Simulation summary

Within HSE06+D3, a nanosheet of GaAlSe₃ (Cmc2₁, No. 36) (thickness of 3 layers) is found to have a theoretical minimum direct band gap of 2.945 eV. The (010) surface of Ba2In2Bi2P (C2/m) (10.8 Å film) was studied in r2SCAN meta-GGA, where its nearest-neighbor distance averaged over all atoms equals 2.863 Å, its height difference between the highest and lowest nuclei in the film equals 9.037 Å and its shortest interatomic distance d_min equals 2.508 Å. Cu₅Sn (R32, No. 155) was studied in PET-OMAD-S (machine-learned potential), where its atomic volume equals 13 A^3/atom. Al substituting for B in AlB2-type NbB2 (P6/mmm) (6.25% Al) was studied in r2SCAN meta-GGA, where its mean density of states in a window of roughly ±0.4 eV centred on EF equals 0.314 states/eV per atom. Within DFT (PBEsol), the arsenopyrite-type iridium pernitride (0 1 0) surface (7.3-Å-thick slab) is found to have a work function φ of 5.1 eV. the La₃SnSb₂ (1 0 0) surface (Immm, No. 71) (9.0-Å-thick slab) was studied in DFT (PBEsol), where its theoretical electronic band gap equals 0.0 eV. Within HSE06 hybrid DFT, the CoNi₂Au₃Sn₆ (1 0 0) surface (C2/m, No. 12) (6.3-Å-thick slab) (remark: doubtful) is found to have a mean density of states in a window of roughly ±0.2 eV centred on EF of 0.564 states/eV per atom. Within WC, the HgInPSe (11-20) surface (R3m, No. 160) (8.4-Å-thick slab) is found to have an E_vac − E_CBM of 4.1 eV. Within HSE06 hybrid DFT, the (110) surface of SrGeF6 (Fm-3m) (14.9 Å film) is found to have a theoretical minimum direct band gap of 6.987 eV. Within DFT-LDA, the neutral point defect V_Co (next to 2 Al and 10 Co) in Co₅Al (P-62m, No. 189) (supercell of 36 atoms, under aluminum-rich conditions) (remark: doubtful: it includes the strain energy of another functional's geometry) is found to have a formation energy E_f of 2.1 eV. The neutral point defect V_Hf (site 3 of 3) in Hf₅Te₈ (C2/m, No. 12) (cell size N_atoms = 26) was studied in r2SCAN meta-GGA, where its mean density of states in a window of roughly ±0.4 eV centred on EF equals 0.338 states/eV per atom. Within vdW-DF3-opt2, In substituting for Au (next to 6 Sb) in Au4GeSb3 (Pm-3m) (1 in 16) is found to have a mean density of states in a window of roughly ±0.4 eV centred on EF of 0.434 states/eV per atom. Within RS-DDH, the neutral point defect V_Cd (site 3 of 6) in Cd₂SeTe (Pmm2, No. 25) (cell size N_atoms = 24) (remark: doubtful: the cell, or its vacuum, may be too small for this result) is found to have a theoretical largest energy gap near the Fermi level of 1.611 eV and a theoretical energy separation between the highest filled and lowest empty states of 1.611 eV. The point defect Cd_In in Mg₂Y₃In (P-3m1, No. 164) (25% Cd-doped) was studied in DFT (PBEsol), where its mean density of states in a window of roughly ±0.4 eV centred on EF equals 0.901 states/eV per atom. A nanosheet of WMoSe₂Te₂ (C2/m, No. 12) (thickness of 2 layers) was studied in TASK, where its E_vac − E_CBM equals 3.0 eV. Within MS0, UIrSi₃ (I4mm, No. 107) is found to have a magnetic moment per atom of 0.5 μ_B/atom. Experiment gives it a saturation moment per atom of 0.132 μB (single crystal, in a saturating field, along c, 2 K, magnetisation). Within HSE06 hybrid DFT, Cs₂CaMnF₆ (Fm-3m, No. 225) is found to have an a of 8.889 Å. Bi substituting for Po in ThOPo (P4/nmm) (1 in 8) was studied in HSE06 hybrid DFT, where its theoretical largest energy gap near the Fermi level equals 0.209 eV and its theoretical energy separation between the highest filled and lowest empty states equals 0.000 eV. Ag substituting for Zn in Mg4Zn3O7 (R3) (1 in 6) was studied in DD-PBE0, where its theoretical energy separation between the highest filled and lowest empty states equals 2.367 eV, its total spin moment per cell equals 1 μ_B and its maximum local spin moment equals 0.462 μ_B. Ti substituting for Cu in CuInTe2 (I-42d) (1 in 8) was studied in SCAN+rVV10 (remark: doubtful: the moment doesn't fit the electron count, so bands are partly filled on this k-mesh), where its total spin moment per cell equals 2.231 μ_B and its maximum local spin moment equals 1.495 μ_B. the MgHfZn (1 0 0) surface (P4/nmm, No. 129) (9.6-Å-thick slab) was studied in HSE06 hybrid DFT (remark: doubtful: it includes the strain energy of another functional's geometry), where its surface energy σ equals 1.4 J/m^2. Within AM05, the point defect Co_In in spinel cadmium indate (12.5% Co-doped) is found to have a theoretical energy separation between the highest filled and lowest empty states of 0.000 eV. Within vdW-DF-cx, a nanosheet of NiV₂Se₆ (C2/m, No. 12) (thickness of 2 layers) is found to have a work function φ of 5.2 eV. Within DFT (PBEsol), the point defect Zr_In (site 2 of 2) in monoclinic indium vanadate (C2/m, No. 12) (1/4 substitution) is found to have a theoretical largest energy gap near the Fermi level of 2.709 eV and a theoretical energy separation between the highest filled and lowest empty states of 0.000 eV. Within r2SCAN meta-GGA, the neutral point defect V_La in SrLaAsS (R3m, No. 160) (cell size N_atoms = 28) is found to have a mean outward NN displacement Δr around the defect of 0.150 Å and a maximum host-atom displacement of 0.204 Å. Within r2SCAN meta-GGA, a (0001)-cut slab of Ta₂Nb₅ (approx. thickness: 13 Å, orientation: {111} (parent cubic basis), substitution: Ti for outermost Ta) is found to have a work function φ of 3.5 eV. ScZr2Au6 (C2/m) was studied in r2SCAN meta-GGA, where its atomic volume equals 19 A^3/atom. Within DFT (PBEsol), the neutral point defect V_N (next to 2 Ti and 4 W) in Ti₂TaW₃N₆ (Pmm2, No. 25) (cell size N_atoms = 24) is found to have a mean density of states in a window of roughly ±0.4 eV centred on EF of 0.285 states/eV per atom. Within r2SCAN meta-GGA, the point defect Sb_P in thallous phosphate (Tl₃PO₄) (P6₃, No. 173) (1/4 substitution) is found to have a substitution energy of 5.1 eV. Within vdW-DF, the (100) surface of SrScPd2Al (I-4m2) (8.5 Å film) (remark: doubtful: it includes the strain energy of another functional's geometry) is found to have a surface energy σ of 1.1 J/m^2. Within r²SCAN+rVV10, the HfV₃In₂C₂ (11-20) surface (P3m1, No. 156) (4.6-Å-thick slab) is found to have a mean density of states in a window of roughly ±0.2 eV centred on EF of 0.362 states/eV per atom. the Ta₅Au (1 0 0) surface (Cmmm, No. 65) (5.1-Å-thick slab) was studied in PET-MAD-S 1.6 (machine-learned potential), where its surface energy σ equals 2.9 J/m^2.